Computed values

compound; symmetry; theory; mean atomic volume [Å3/atom]; lab value
BiSbTe3; P2/m, No. 10; r2SCAN+rVV10; 34.2; -
In4P3Sb; Amm2, No. 38; r2SCAN+rVV10; 27.6; -
Ag5Al7Dy; Imm2, No. 44; DFT-r2SCAN; 17.4; -
BiRuTe; P21/c, No. 14; r2SCAN+rVV10; 23.3; -
Te2TlZr; P-3m1, No. 164; DFT-r2SCAN; 31.1; -
O4PbTl2; Pnma, No. 62; DFT-HSE06; 14.7; -
Au11Sr3; Immm, No. 71; DFT-r2SCAN; 22.3; -
orthorhombic distrontium silicide; -; DFT-HSE06; 33.4; volume 33.35 Å³/atom (diffraction)